Calculated properties

- CoCu [P-6m2]: r²SCAN+rVV10 mean density of states in a window of roughly ±0.2 eV centred on EF 0.520 states/eV per atom, average band velocity magnitude at EF 5.357 10⁵ m/s, near-EF spin polarization -45.29 %, largest on-site spin moment 1.879 Bohr magnetons
- HfSi5N8 [R-3m]: DFT-PBEsol (remark: without LO-TO splitting) highest Γ-point phonon frequency 933 1/cm
- Cd2HgF6 [Immm], (100)-plane biaxial strain: +2%, cell clamped out of plane: SevenNet-l3i5 (machine-learned potential) elastic strain energy 6.696 meV atom⁻¹, average in-plane stress (σxx + σyy)/2 (tensile > 0) 3.597 GPa
- BaMn2SbBi [P3m1]: MACE-MPA-0 (machine-learned potential) compression modulus 32 GPa
- FeCu2PtNi4 [P4mm]: DFT-r2SCAN net magnetization 0.72 μB/atom
- ordered Ga0.5Al0.5Ru [Fm-3m], keeping the GaNi2Al lattice: DFT-PBEsol minimum optical phonon frequency ω_min at the Γ point (imaginary modes negative) 233.2 1/cm
- Fe4PtPdNi2 [Pmm2], -3% (100) biaxial strain: EAM (force field) elastic strain energy 9.248 meV atom⁻¹, average in-plane stress (σxx + σyy)/2 (tensile > 0) -4.563 GPa
- vacancy-ordered double perovskite cesium hexachlorotellurate(IV) [Fm-3m], uniaxial strain ε = -0.8% along [110]: PET-MAD-S 1.6 (machine-learned potential) V/N 32.5 Å³ per atom; vs expt.: unstrained Cs2TeCl6 (Fm-3m): volume 31.69 Å³/atom (diffraction)
- ordered NaMnAs0.5Sb0.5 [P4mm], uniaxial ε_[110] = +2.4%, ε⊥ = 0: DFT-PBE largest on-site spin moment 4.062 Bohr magnetons
- Y2CoGa8 [P4/mmm], -1% uniaxial strain along [001]: MACE-MPA-0 (machine-learned potential) elastic strain energy 0.627 meV atom⁻¹, uniaxial stress σ (positive in tension) -1.106 GPa
- ordered Sn0.5Ge0.5Bi2Se4 [C2/m]: DFT (LDA) V/N 26.2 Å³ per atom
- germanium disulphide (GeS2) [P4_2/nmc]: DFT (LDA) Hill shear modulus 21.31 GPa, Young's modulus E in the Hill approximation 54.54 GPa; vs expt.: GeS2 (amorphous): shear modulus 8.9 GPa, Young's modulus 20 GPa